Computed values

Crystal & Symmetry & Case & Functional & Remark & Result & experiment \\
\hline
Sn2CSi & P-4m2, #115 & - & LDA & - & heat of formation 0.67 eV per atom & - \\
PtPbAs2 & R3m, #160 & at 4 gigapascals & LDA (VWN) & - & DOS near EF (about ±0.2 eV) 0.455 states/eV per atom; average band velocity magnitude at EF 5.945 10⁵ m/s & - \\
VMnO4 & P2_1/c, #14 & - & rSCAN & - & DOS near EF (about ±0.4 eV) 0.224 states/eV per atom; spin polarisation of the electronic states near the Fermi level 98.12 %; maximum local spin moment 3.216 Bohr magnetons & - \\
ordered PbZr0.5Ti0.5O3 & P4mm, #99 & - & PBE & - & unit-cell edge length a 5.666 angstrom; crystal density 7.582 g/cm^3; average nearest-neighbor distance 2.045 angstrom & - \\
ordered In0.25Ga0.5Al0.25P & Cm, #8 & at 1.5 gigapascals & PBEsol & - & atomic volume 21.0 A^3/atom & - \\
Pb3VTi & Cmce, #64 & - & PBE & - & unit-cell edge length a 6.171 angstrom; b-axis length 20.68 angstrom; lattice parameter c 7.097 angstrom & - \\
α-quartz SiO2 & P3121 & - & PBE & doubtful & polycrystalline Poisson's ratio ν (Hill average) 0.036 & Poisson's ratio = 0.078 (α-quartz, 293 K, adiabatic, Hill average from single-crystal elastic constants, resonance) \\
PtHfSi2 & Pmn2_1, #31 & - & PBE & - & computed energy gap 0.00 eV & - \\
VAl3N & Pm-3m & - & SevenNet-l3i5 (machine-learned potential) & without LO-TO splitting & highest phonon wavenumber at q = 0 (without LO–TO splitting) 467 cm⁻¹ & - \\
Mg2Pb3S3Se2 & R3m, #160 & - & PBE & - & computed min. direct gap 0.843 eV & - \\
AgCo & P3m1, #156 & biaxial ε∥ = -0.5%, (0001) plane & EAM (force field) & - & total energy per atom referenced to zero strain 0.579 meV/atom; average in-plane stress (tensile positive) -1.306 GPa & - \\
Sn3Si5Ge8 & Cm & Cm order with 46% unlike pairs & revTPSS & doubtful: it includes the strain energy of another functional's geometry & total energy with respect to the Cm configuration with 50% unlike-atom pairs 17.11 meV/atom & - \\
ScInNa2F6 & Fm-3m, #225 & - & PBEsol & - & heat of formation -2.81 eV per atom & - \\
Pt2VTe6 & - & two-dimensional (2D) nanosheet & r2SCAN & doubtful: it includes the strain energy of another functional's geometry & heat of formation -0.38 eV per atom & - \\
ordered Hf0.25Zr0.5Ti0.25O2 & C222, #21 & under uniaxial strain of -1% in the [100] direction & PBEsol & - & total energy per atom referenced to zero strain 0.543 meV/atom; stress along the uniaxial loading direction (positive for tension) -1.243 GPa & - \\
Ru2CTe & Pmn2_1, #31 & biaxial ε∥ = +0.8%, (001) plane & PBE & - & unit-cell edge length a 3.068 angstrom; b-axis length 7.535 angstrom; lattice parameter c 5.441 angstrom; crystal density 9.022 g/cm^3; average nearest-neighbor distance 2.157 angstrom; minimum first-shell distance around Te 2.651 angstrom & - \\
Ga2La & P6/mmm, #191 & biaxial ε∥ = +0.5%, (0001) plane & revPBE+D3(BJ) & - & atomic volume 23.2 A^3/atom & unstrained Ga2La (P6/mmm): volume = 23.71 Å³/atom (diffraction) \\
cubic TiSrO3 & Pm-3m, #221 & biaxial ε∥ = -1%, (001) plane & GW (G₀W₀@PBE) & - & computed energy gap 3.21 eV & unstrained TiSrO3 (Pm-3m): band gap = 3.2 eV (bulk) \\
ordered In0.5Sc0.5N & P3m1, #156 & P3m1 configuration, 25% heteroatomic pairs & PET-MAD-S 1.6 (machine-learned potential) & - & atomic volume 14.9 A^3/atom & - \\
ordered Sc0.4In0.4Al0.2N & C2/m, #12 & under uniaxial strain of +1.5% in the [010] direction & r2SCAN & - & computed energy gap 1.95 eV & - \\
B3N2P & Amm2, #38 & - & r2SCAN+rVV10 & - & average electron effective mass 0.27 m0 & - \\
LiLaSnP2 & Pmmm & - & PBEsol & - & unit-cell edge length a 4.030 angstrom; b-axis length 4.058 angstrom; lattice parameter c 6.252 angstrom; crystal density 5.303 g/cm^3; average nearest-neighbor distance 2.663 angstrom & - \\
Al2Ba & Fd-3m, #227 & - & r2SCAN & - & minimum optical phonon frequency ω_min at the Γ point (imaginary modes negative) 98.90 cm⁻¹ & - \\
anti-CdCl2-type Cs2O & R-3m & - & r2SCAN & - & εs 11.2 & - \\
Fe2Sr3O5Br2 & I4/mmm, #139 & biaxial ε∥ = +0.5%, (001) plane & optB88-vdW & not the ground state & net magnetic moment μ 0.65 μ_B/atom & - \\
Ta2W3N5 & Cm & - & PBEsol & - & heat of formation -0.72 eV per atom & - \\
Al8MoTi3 & Amm2, #38 & under uniaxial strain of -0.75% in the [100] direction & PBEsol & - & atomic volume 15.3 A^3/atom & - \\
CdLi2Sb & Fm-3m, #225 & - & LDA & doubtful & DOS near EF (about ±0.2 eV) 0.261 states/eV per atom; average band velocity magnitude at EF 9.930 10⁵ m/s & - \\
InPd2Sc & Fm-3m, #225 & at the lattice parameters of ScAg2In & PET-OMat-S (machine-learned potential) & - & B0 74 GPa & - \\
Li4NbCu3O8 & C2/m & +4.5% biaxial strain in the (001) plane & PBEsol & - & spin polarisation of the electronic states near the Fermi level -0.16 %; average in-plane stress (tensile positive) 8.692 GPa & - \\
tetragonal spinel V2ZnO4 & - & under uniaxial strain of -1.2% in the [110] direction & PBE & - & atomic volume 10.6 A^3/atom & unstrained V2ZnO4 (Fd-3m): volume = 10.62 Å³/atom (diffraction) \\
Hg2BaSi2Se7 & Pc, #7 & biaxial ε∥ = +3%, (001) plane & PBEsol & - & unit-cell edge length a 7.319 angstrom; b-axis length 7.790 angstrom; lattice parameter c 14.29 angstrom; crystal density 5.331 g/cm^3; average nearest-neighbor distance 2.423 angstrom; minimum first-shell distance around Hg 2.512 angstrom & - \\